compound  space group  system  method  result  experiment
KGeP  R3m  -  PBEsol  calculated smallest direct gap 1.099 eV  -
Rb<sub>2</sub>GaScO<sub>4</sub>  P2/m  on the lattice of K2GaScO4  LDA  calculated smallest direct gap 3.183 eV  -
Rb<sub>2</sub>SrOsO<sub>6</sub>  Fm-3m  -  HSE06  calculated smallest direct gap 2.209 eV  -
Si<sub>2</sub>C<sub>3</sub>  I-4m2  -  GFN1-xTB (tight binding)  calculated smallest direct gap 2.336 eV  -
GaAl<sub>5</sub>P<sub>5</sub>As  Cm  at 3 GPa  r2SCAN  calculated smallest direct gap 2.130 eV  -
ZnSiN<sub>2</sub>  I-42d  +2% biaxial strain in the (110) plane, other dimensions held  HSE06  calculated smallest direct gap 4.617 eV; energy relative to the unstrained cell 12.91 meV/atom; mean in-plane stress, positive in tension 9.677 GPa  -
ordered Hf<sub>0.75</sub>Zr<sub>0.25</sub>O<sub>2</sub>  P2/m  -  mBJ  calculated smallest direct gap 4.903 eV  -
ordered Ba<sub>0.5</sub>Sr<sub>0.5</sub>MoO<sub>4</sub>  Pm  +1.6% biaxial strain in the (100) plane, other dimensions held  DSH  calculated smallest direct gap 7.684 eV  Ba0.5Sr0.5MoO4 (alloy, I41/a): band gap = 4.71 eV (nanostructure, UV-visible absorption)
Sn<sub>2</sub>TaNbO<sub>7</sub>  Cm  +2% uniaxial strain along [001]  HSE06  calculated smallest direct gap 2.808 eV  -
La4N2S3  C2/c  +3% uniaxial strain along [010]  HSE06  calculated smallest direct gap 2.629 eV  -
BeCN<sub>2</sub>  I-42d  at 6 GPa  evGW0@PBEsol  calculated smallest direct gap 7.011 eV  -
NaSbS<sub>2</sub>  R3m  -  vdW-DF-cx  calculated smallest direct gap 1.227 eV  NaSbS2 (alloy, Fm-3m): smallest direct gap = 2.0 eV (film, optical absorption)
ordered W<sub>0.5</sub>Mo<sub>0.5</sub>S<sub>2</sub>  P-6m2  -1% uniaxial strain along [11-20]  revPBE0  calculated smallest direct gap 2.753 eV  unstrained W0.5Mo0.5S2 (alloy, 2H, P63/mmc): smallest direct gap = 1.94 eV (80 K, reflectance spectroscopy)
ordered In<sub>0.25</sub>Ga<sub>0.25</sub>Al<sub>0.5</sub>Sb  P-42m  -  PBEsol  calculated smallest direct gap 0.447 eV  -
PbHg3TeSe3  Cm  on the lattice of CdHg3TeSe3  LDA+U  calculated smallest direct gap 0.780 eV  -
Cs<sub>2</sub>KLaF<sub>6</sub>  Fm-3m  -  HSE06  calculated smallest direct gap 8.072 eV  -
vacancy-ordered double perovskite Cs<sub>2</sub>TiBr<sub>6</sub>  -  -  LDA  calculated smallest direct gap 1.551 eV  -
wurtzite GaN  P6<sub>3</sub>mc  +1% biaxial strain in the (10-10) plane  DD-r2SCANH  calculated smallest direct gap 3.337 eV  unstrained GaN (P63mc): band gap = 3.5 eV (bulk)
SrCaNI  P-3m1  -0.5% biaxial strain in the (0001) plane  r2SCAN  calculated smallest direct gap 2.447 eV  -
CsNO<sub>3</sub>  R3m  -  rMS-RPBEl  calculated smallest direct gap 3.573 eV  -
Sr2Bi2O2S3  C2/m  -  HSE06  calculated smallest direct gap 2.175 eV  -
MgHg<sub>2</sub>Te<sub>3</sub>  Cmc2<sub>1</sub>  -  GW (G0W0 from PBEsol)  calculated smallest direct gap 0.836 eV  -
BaCu<sub>2</sub>GeS<sub>4</sub>  P3<sub>1</sub>21  +0.8% biaxial strain in the (0001) plane  revPBE0  calculated smallest direct gap 3.187 eV  unstrained BaCu2GeS4 (P3121): band gap = 2.49 eV (UV-vis diffuse reflectance)
3R-AgAlO<sub>2</sub>  -  -  HSE12  calculated smallest direct gap 4.584 eV  -